Formula	Symmetry	System	Theory	Remark	Result	observed
Ba5RhAu2	Pbam	neutral vacant barium site (next to 2 Rh), 32-atom cell	DFT-PBEsol	-	density of electronic states g(E) within roughly 0.4 eV on either side of the Fermi level 0.657 states/eV per atom	-
WNiSi	Pnma	(001) surface, 13.9 Å film	BEEF-vdW	doubtful: it includes the strain energy of another functional's geometry	surface energy σ 2.7 J m⁻²	-
Ru2Cu7Al3	P3m1	-	DFT (r2SCAN)	-	enthalpy of formation -0.2 eV per atom	-
Li2O	P42/mnm	-	optB88-vdW	-	computed VBM–CBM gap 3.5 eV	Li2O (Fm-3m): optical gap = 6.6 eV (optical absorption)
ScCu4Al	F-43m	-	DFT (LDA)	-	density of electronic states g(E) within roughly 0.4 eV on either side of the Fermi level 0.280 states/eV per atom	-
V5Si(0 1 0) surface	Cmmm	12.2 Å film	DFT (r2SCAN)	-	workfunction 5.0 eV	-
Ba4Sn3O10	I4/mmm	bismuth incorporated on the tin sublattice (site 1 of 2), 1 in 6	AM05	-	computed energy gap between occupied and unoccupied states 0.000 eV	-
pyrite-type FeF2	-	-	DFT-PBEsol	-	largest single-site spin moment (m_max) 3.547 μB	FeF2 (P42/mnm): ordered moment = 4 μB (for Fe, 23 K)
LaSc2Ga2	I4/mmm	(100) surface, 8.8 Å film	DFT (LDA)	-	workfunction 3.2 eV	-
TiTaGe(0 0 1) surface	I4/mmm	21.2 Å film	DFT (LDA)	doubtful: it includes the strain energy of another functional's geometry	surface energy σ 1.6 J m⁻²	-
LaIrGe	-	slab cut parallel to the (001) plane, about 10 Å thick (on the ordered crystal's own axes), with Y for the outermost La	DFT-PBEsol	-	density of electronic states g(E) within roughly 0.2 eV on either side of the Fermi level 0.510 states/eV per atom	-
Nb4AlSnC2	P-6m2	boron incorporated on the carbon sublattice, 1 in 8	DFT (r2SCAN)	-	ΔE_sub 0.2 eV	-
MgBi2F12	P-1	atomically thin sheet, 1 layer	DFT (LDA)	-	electron affinity χ 7.7 eV	-
IrAlF6	R-3	ruthenium incorporated on the iridium sublattice, 1 in 4	DFT (r2SCAN)	-	ΔE_sub -1.2 eV	-
RbICl	P-1	-	SevenNet-0 (machine-learned potential)	-	enthalpy of formation -1.4 eV per atom	-
Ag2Al	C2/c	(100) surface, 14.2 Å film	DFT (r2SCAN)	-	computed VBM–CBM gap 0.0 eV	-
Ti6SnGePt	P-6	-	optB86b-vdW	doubtful: it includes the strain energy of another functional's geometry	alloy formation enthalpy from the P-62m parent compounds Ti6Ge2Pt and Ti6Sn2Pt -5.397 meV atom⁻¹	-
YCd2BiO6	R3	neutral Bi vacancy, 40-atom cell	TASK	doubtful	computed largest eigenvalue gap in the neighborhood of the Fermi level 0.898 eV	-
FePtNi4	P2/m	-	rev-vdW-DF2	-	magnetic moment 1.0 μ_B/atom	-
SrGa4O7	C2/c	Ca substituting for Ga (site 2 of 2), 1 in 8	hybrid DFT (HSE06)	-	ΔE_sub 1.4 eV	-
Ta2RuPt	I4/mmm	cobalt incorporated on the ruthenium sublattice, 1 in 8	hybrid DFT (HSE06)	-	density of electronic states g(E) within roughly 0.4 eV on either side of the Fermi level 0.582 states/eV per atom	-
VNi14Ge	P4/mmm	neutral Ge-on-Ni antisite (site 4 of 5), 32-atom cell	hybrid DFT (HSE06)	-	total magnetization of the cell 13.37 μB; largest single-site spin moment (m_max) 1.161 μB	-
Cs2NiCl5(1 0 0) surface	I4mm	14.4 Å film	HISS	-	largest single-site spin moment (m_max) 1.076 μB	-
Pd8Ag5Au	C2/m	-	PET-OMAD-S (machine-learned potential)	-	transverse acoustic velocity vT in polycrystalline form 1.974 km s⁻¹; Debye temperature (elastic) 265.9 K	-
Sr2Ag2In	C2/c	-	PET-OMat-S (machine-learned potential)	-	enthalpy of formation -0.4 eV per atom	-
In5GaAs3Sb3	Pmm2	Sn substituting for In (site 5 of 5), 1 in 10	DFT (r2SCAN)	-	computed energy gap between occupied and unoccupied states 0.000 eV	-
Pd2In3	P-3m1	Cu substituting for In (11-fold site), 1 in 18	HISS	-	density of electronic states g(E) within roughly 0.4 eV on either side of the Fermi level 0.269 states/eV per atom	-
MgTiCu4	F-43m	neutral vacant titanium site, 24-atom cell	DFT-PBEsol	-	density of electronic states g(E) within roughly 0.4 eV on either side of the Fermi level 0.657 states/eV per atom	-
Sc2CoAs	Amm2	zinc incorporated on the arsenic sublattice, 1 in 6	r2SCAN+rVV10	-	density of electronic states g(E) within roughly 0.4 eV on either side of the Fermi level 0.610 states/eV per atom	-
ZrPtSi	P-62m	(10-10) surface, 20.8 Å film	DFT-PBEsol	-	surface energy σ 2.3 J m⁻²	-
Ti3Se5	P-1	neutral vacant titanium site (site 3 of 4), 32-atom cell	DFT (r2SCAN)	-	density of electronic states g(E) within roughly 0.4 eV on either side of the Fermi level 0.519 states/eV per atom	-
ZrCoNi6	P4/mmm	-	DFT-PBEsol	-	magnetic moment 0.4 μ_B/atom	-